Computed values

| Crystal | Symmetry | System | Method | Remark | Result | lab value |
|---|---|---|---|---|---|---|
| Mg2ZnO3 | P-3m1, trigonal | +1% biaxial strain in the (0001) plane | PBE+D3(BJ) | - | directional harmonic mean hole mass ⟨1/mh*⟩⁻¹ 1.114 m_0; strain energy Es 2.011 meV/atom; mean in-plane stress (negative in compression) 3.517 GPa | - |
| ordered InP0.5As0.5 | R3m, rhombohedral | - | PBE+D3 | - | mean atomic volume 27.8 Å^3/atom | - |
| Hf2NbCN2 | Imm2, orthorhombic | - | WC | - | near-Fermi-level density of states (DOS, window half-width ≈ 0.2 eV) 0.309 states/eV per atom | - |
| Ba2BiNbO6 | Amm2, orthorhombic | - | HSE03 | - | calculated band gap Eg 1.03 eV | Ba2BiNbO6 (double perovskite, R-3): band gap = 2.8 eV (film, 300 K, UV-vis-NIR absorption) |
| AuCuSc2O4 | P-6m2, hexagonal | at 9 GPa | r²SCAN | - | mean atomic volume 12.6 Å^3/atom | - |
| Ba2TiSnO6 | P4/mmm, tetragonal | +1% uniaxial strain along [001] | rigid-ion Morse (force field) | - | strain energy Es 0.705 meV/atom; longitudinal stress in uniaxial tension (+) or compression (−) 1.677 GPa | - |
| Hg8STe7 | Pmmm | on the lattice of Sn8STe7 | optB88-vdW | - | near-Fermi-level density of states (DOS, window half-width ≈ 0.4 eV) 0.572 states/eV per atom | - |
| BiVO4 | Cmmm | on the lattice of InVO4 | PBEsol | doubtful | near-Fermi-level density of states (DOS, window half-width ≈ 0.2 eV) 0.133 states/eV per atom | - |
| cuprous aluminum tetrachloride (CuAlCl4) | P-42c, tetragonal | - | PBEsol | - | static relative permittivity 4.6 | - |
| iron phosphorus trisulfide (FePS3) | C2/m, monoclinic | +2.25% biaxial strain in the (001) plane | r2SCAN+rVV10 | - | highest spin moment of any atom 3.534 Bohr magnetons | unstrained FePS3 (monoclinic layered, C2/m): ordered moment = 4.52 μB (single crystal, for Fe, 2 K, single-crystal neutron diffraction) |
| KScTi2O6 | Fm-3m, cubic | - | MACE-MPA-0 (machine-learned potential) | - | Hill-averaged shear modulus GH 98.96 GPa; modulus of elasticity (Hill average) 251.3 GPa; elastic stiffness constant C11 348.8 GPa; elastic stiffness constant C12 98.63 GPa; elastic stiffness constant C44 84.56 GPa; νH 0.270 | - |
| InBP2 | P-4m2, tetragonal | - | PW91 | - | mean atomic volume 18.5 Å^3/atom | - |